tetragonal DyNi₂Si₂ (I4/mmm, No. 139) was studied in r²SCAN, where its bulk modulus equals 149 GPa.

a (1 1 2)-oriented tetragonal PbCu₇In₈Te₁₆ surface (I4̄, No. 82) was studied in r²SCAN, where its surface energy equals 0.3 J/m².

cubic Laves phase SrPd₂ (Fd3̄m, No. 227) was studied in r²SCAN, where its formation energy equals -0.7 eV per atom.

Within r²SCAN, CaF2-type PtAl₂ is found to have an elongation of the equilibrium shape of 1, a flatness of the equilibrium shape of 1, a mean surface energy of the equilibrium shape of 1.39 J/m², a formation energy of a 5 nm particle of -0.774 eV per atom, a sphericity of the equilibrium shape of 0.93 and a share of the equilibrium shape on {100} of 0.2 %.

A neutral vacant Cr site (VCr) in tetragonal CrGeO₄ (I4₁md, No. 109) (Cr-rich chemical potentials) was studied in r2SCAN+U, where its formation energy equals 10.7 eV.

Within HSE06, as a correction to r2SCAN+rVV10, a (1 0 0)-oriented orthorhombic CdGaON surface (Pca2₁, No. 29) is found to have an ionisation energy by HSE06 of 6.17 eV and an electron affinity by HSE06 of 4.49 eV.

ScMg12 (I4/mmm) was studied in r²SCAN, where its formation energy equals 0.0 eV per atom.

a (101̄2)-oriented trigonal Pd₃Au₂Bi surface (P3̄m1, No. 164) was studied in r²SCAN, where its surface energy equals 0.9 J/m².

Within r2SCAN+U, SnVO4 (I41md) is found to have a density of 5.90 g/cm³ and an energy above competing phases of 40 meV/atom.

Within r²SCAN, cubic ordered Ga₀.₂₅Al₀.₇₅As (P4̄3m, No. 215) is found to have a density of 4.10 g/cm³, an energy above competing phases of 3 meV/atom and a cohesive energy of 3.71 eV/atom.

Within r2SCAN+U, monoclinic YbCoB₅O₁₀ (P2₁/c, No. 14) is found to have a volume of 9 Å³ per atom. Experiment gives YbCoB5O10 (P21/c) a volume of 8.96 Å³/atom (diffraction).

The (11-1) surface of Zn8In7Al8SbO32 (C2/m) was studied in r²SCAN, where its surface energy equals 1.2 J/m².